Computed values

compound	space group	system	experiment	functional	remark	result
Zr3S2Se4	P-3m1	-	-	r²SCAN+D3(BJ)	-	E$_f$ -1.67 eV per atom
TaSe$_2$	-	sheet, uniaxially strained by +3% along a shortest lattice vector, transverse dimensions unchanged	-	LDA	-	work function Φ 5.70 eV
In$_4$Ga$_2$Sb$_3$As$_3$	Cm	-	-	PET-OMAD-S (machine-learned potential)	-	bulk modulus B 49 GPa
GaAl$_2$N$_3$	P3m1	-	GaAl2N3 (alloy, P63mc): band gap 4.87 eV (film, optical transmittance and reflectance)	PBEsol	-	calculated E$_g$^dir 2.987 eV
Ti2ZrMoC4	C2/m	+2.25% biaxial strain in the (001) plane	-	PET-OMat-S (machine-learned potential)	-	cell volume per atom 11.2 Å3/atom
Fe$_2$Co$_2$PtNi$_7$	Pmm2	+1.5% isotropic strain within the (001) plane	-	PBE	-	maximum first-shell Co–neighbour separation r$_{max}$ 2.592 Å; strain along the (001) plane normal -1.826 %
Nb$_3$MoO$_6$	R3	-	-	PET-OMat-S (machine-learned potential)	without LO-TO splitting	highest Γ-point phonon frequency 575 1/cm
Sc3GaN4	Cmmm	-	-	PBE	-	calculated E$_g$^dir 0.511 eV
TiO$_2$	P3$_2$21	+2.4% biaxial (0001) strain at constant perpendicular cell length	unstrained TiO2 (phase not stated): band gap 3.0 eV (bulk)	PBEsol	-	calculated energy band gap 3.15 eV
MgH$_2$O$_2$	-	sheet	-	LDA	-	average in-plane Young's modulus of the sheet 67.65 N/m
Hf$_2$Pt$_2$Se$_3$S$_5$	-	sheet, +0.75% in-plane biaxial strain	-	HSE06@PBE	-	calculated E$_g$^dir 2.047 eV
PbSi2Ge3	Cm	-	-	r2SCAN	-	electronic density of states near the Fermi level (within about 0.4 eV) 0.051 states/eV per atom